Computed values

When tetragonal Pb2SnTiO6 in P4mm, No. 99 (pressurized to 12 GPa) is calculated with HSE06, the calculated electronic band gap is 2.9 eV. We ran SCAN on trigonal HfNbAlC in P-3m1, No. 164 and found that its D(E) averaged from about 0.4 eV below to about 0.4 eV above EF is 0.327 states/eV per atom. When SnPtS4 in P2/m (at 1 GPa) is calculated with PBE+D3(BJ), the calculated Eg (direct) is 0.876 eV. When trigonal In6SbAs2P3 in P31m, No. 157 (biaxially strained by +2% in the (0001) plane, cell otherwise fixed) is calculated with PBE (remark: without LO-TO splitting), the top zone-centre optical mode is 278 cm⁻¹. When monoclinic HfSSe in P2/m, No. 10 (+0.5% axial strain in the [001] direction) is calculated with rev-vdW-DF2, the calculated electronic band gap is 0.5 eV. We ran PBEsol on Sr2FeCoO6 in P4/mmm and found that its net magnetization is 0.6 μ_B/atom. Experiment gives SrFe0.5Co0.5O3 (alloy, Pm-3m) a saturation moment per atom of 0.604 μB. We ran r²SCAN on Ti2InN MAX phase and found that its D(E) averaged from about 0.2 eV below to about 0.2 eV above EF is 0.542 states/eV per atom. We ran LAK on orthorhombic Pb3ZrTi2O9 in Cmmm, No. 65 (remark: doubtful: it includes the strain energy of another functional's geometry) and found that its ΔHf is -2.7 eV/atom. We ran PBEsol on CuAlTe2 in I-42d and found that its bulk modulus is 58 GPa. When Al4PAs3 in Amm2 is calculated with HSE06, the calculated electronic band gap is 2.1 eV. We ran PET-OMAD-S (machine-learned potential) on tetragonal Li2PbIn in P4/mmm, No. 123 and found that its minimum optical phonon frequency ω_min at the Γ point (imaginary modes negative) is -33.75 cm⁻¹. We ran PBEsol on hexagonal Na2ThF6 in P-62m, No. 189 and found that its bulk modulus is 55 GPa. When cubic Al3GaAs4 in P-43m, No. 215 ((111) plane strained biaxially by +1.5%) is calculated with SevenNet-l3i5 (machine-learned potential), the total energy per atom referenced to zero strain is 4.199 meV per atom and the average in-plane normal stress (+ tensile, − compressive) is 1.866 GPa. When monoclinic Zn2GeSiN4 in P21, No. 4 ((001) plane strained biaxially by -1.5%) is calculated with PBEsol, the first-shell Ge bond distance (max.) is 1.853 Å and the strain perpendicular to the (001) plane is 1.139 %. When monoclinic Hg6SSe5 in Cm, No. 8 is calculated with PET-OMAD-S (machine-learned potential), the ΔHf is -0.2 eV/atom. We ran PBEsol on WS3 in Pm-3m (-1.2% biaxial strain in the (111) plane) and found that its volume is 25 Å3/atom.